Calculated properties

Formula & Symmetry & System & Functional & Remark & Result & experimental value \\
\hline
Y₂CaO₂(100) & I4/mmm, no. 139 & film 7.8 angstroms in thickness & r2SCAN+D3(BJ) & - & work function 2.7 eV & - \\
CoPdHf3Si4 & Cm & - & LDA & doubtful: it includes the strain energy of another functional's geometry & formation energy -0.8 eV per atom & - \\
RuCo6 & R-3m & - & BEEF-vdW & doubtful: it includes the strain energy of another functional's geometry & formation energy 0.1 eV per atom & - \\
T′-La2CuO4 & I4/mmm & Br substituting for O (6-fold site), 1 in 20 & r2SCAN+D3(BJ)-ATM & - & substitution energy 2.3 eV & - \\
PtCaAs & P6̄m2, no. 187 & point defect V_Ca⁰ (site 2 of 2), 36-atom host supercell & r2SCAN+SOC & doubtful & density of states within about 0.4 eV of the Fermi level 0.494 states/eV per atom & - \\
V₃PO₇(112̄0) & R3m, no. 160 & film 8.0 angstroms in thickness & r²SCAN & - & net magnetic moment 0.5 μB per atom & - \\
In₃Pd₄Hf(100) & I4/mmm, no. 139 & film 11.6 angstroms in thickness & HISS & - & work function 4.6 eV & - \\
chalcopyrite MgSiAs₂ & - & point defect Sn_As, doped with 5% tin & HSE06 & - & theoretical widest gap near the Fermi level 0.774 eV; theoretical gap between filled and empty levels 0.774 eV; net spin moment of the cell 1 μB; largest spin moment on one atom 0.204 μB & undoped MgSiAs2 (I-42d): band gap 1.83 eV \\
MnRhP & Pnma & - & r²SCAN & - & bulk modulus 155 GPa & MnRhP (P-62m): bulk modulus 213.5 GPa (high-pressure X-ray diffraction) \\
AlIn₃SbAs₃ & Amm2, no. 38 & - & LAK & - & hole mass (harmonic mean over directions) 0.133 m_e & - \\
Cu₆NiCo₃Pt₂ & Cm, no. 8 & - & r²SCAN & - & mean distance from Ni to its 12 nearest neighbours 2.569 Å; mean distance from Co to its 12 nearest neighbours 2.567 Å & - \\
NpNa₄O₅ & I4/m, no. 87 & point defect Cl_O (6-fold site), substitution level 1/20 & HSE06 & doubtful & theoretical widest gap near the Fermi level 2.294 eV & - \\